Simulation summary

r2SCANh gives PdIn14Ge6S28 (P-1) a calculated energy band gap of 1.44 eV.
HSE06 gives BaEr2Se4 (Pnma) (remark: 4f levels left out) a calculated energy band gap of 2.10 eV.
HSE06 gives Ba3HfO5 (I4/mcm) a calculated energy band gap of 4.20 eV.
an optimally tuned hybrid with spin-orbit coupling predicts that BaAg2GeS4 (I-42m) has a calculated energy band gap of 2.09 eV. In experiments on it, the band gap is 2.02 eV (tetragonal).
r2SCAN gives Ru7IrO16 (Immm) a calculated energy band gap of 0.00 eV.
HSE06 gives thiogallate-type cadmium aluminum sulfide a calculated energy band gap of 4.03 eV. Experimentally, it has a band gap of 4.2 eV (tetragonal, approximate).
evGW0 gives sodium metaniobate (NaNbO3) (P212121) a calculated energy band gap of 4.30 eV. In the lab, NaNbO3 (Pbcm) shows a band gap of 3.26 eV.
r2SCAN+D4 predicts that BN (P-62c) has a calculated energy band gap of 4.53 eV. In the lab, BN (hexagonal, P63/mmc) shows a band gap of 6.4 eV (approximate).
DD-r2SCANH with spin-orbit coupling predicts that SrCa2GeS4 (P31) has a calculated energy band gap of 2.16 eV.
HSE06 gives ZnBeO2 (Pna21) a calculated energy band gap of 4.76 eV.
r2SCAN gives Sr6PbGeO2 (R32) (remark: without spin-orbit coupling) a calculated energy band gap of 0.27 eV.
HSE06 predicts that RbNa2Ba2H5Br2 (I4/mmm) has a calculated energy band gap of 4.35 eV.
HSE06 predicts that Rb4Sn2Te7 (C2) has a calculated energy band gap of 1.73 eV.
rev-vdW-DF2 gives PtBr2F2 (Cmmm) a calculated energy band gap of 0.13 eV.
HSE06 gives KGaTi3O8 (P2/m) a calculated energy band gap of 4.27 eV.
r2SCAN gives CsCl-type YCu a calculated energy band gap of 0.00 eV. In experiments on it, the band gap is 0 eV (B2 (CsCl type), a metal, no gap).
r2SCANh gives TlCd15Be4S20 (P1) a calculated energy band gap of 1.11 eV.
r2SCAN gives trilead tetraoxide (Pb3O4) (P-421c) a calculated energy band gap of 1.92 eV. In the lab, Pb3O4 (P42/mbc) shows a band gap of 2.1 eV (diffuse reflectance spectroscopy).
r2SCAN0 gives Li2Y(BH4)S2 (P3) a calculated energy band gap of 4.43 eV.
HSE06 predicts that BeB6C (C2/m) has a calculated energy band gap of 1.36 eV.
r2SCANh gives Sr15SnW8O40 (P1) a calculated energy band gap of 3.45 eV.
r2SCANh predicts that AgMgGe22O46 (P-1) has a calculated energy band gap of 1.96 eV.
r2SCAN predicts that Na4RuH6 (P4/mnc) has a calculated energy band gap of 2.36 eV.
HSE06 gives UOTe (P4/nmm) a calculated energy band gap of 0.00 eV. Experimentally, it has a band gap of 0 eV (a metal, no gap).
HSE06 predicts that Mg3MoO6 (R-3) has a calculated energy band gap of 3.82 eV.
HSE06 predicts that MgSnP2 (Pna21) has a calculated energy band gap of 2.18 eV.
r2SCAN gives HfZrIr2Sb2 (P-4m2) a calculated energy band gap of 1.65 eV.
HSE06 gives Ga4Si3P3N13 (P-43n) a calculated energy band gap of 4.33 eV.
DD-r2SCANH predicts that LiAlSi2C3 (P63/mmc) has a calculated energy band gap of 3.04 eV.
r2SCAN predicts that Ni2GaGe3 (R3m) has a calculated energy band gap of 0.00 eV.
HSE06 predicts that BaCu10MnSb4S13 (Fmm2) has a calculated energy band gap of 1.62 eV.
HSE06 gives Hg2Ta2O7 (Imma) a calculated energy band gap of 2.02 eV. In the lab, Hg2Ta2O7 (Fd-3m) shows a band gap of 1.8 eV (n-type electrode).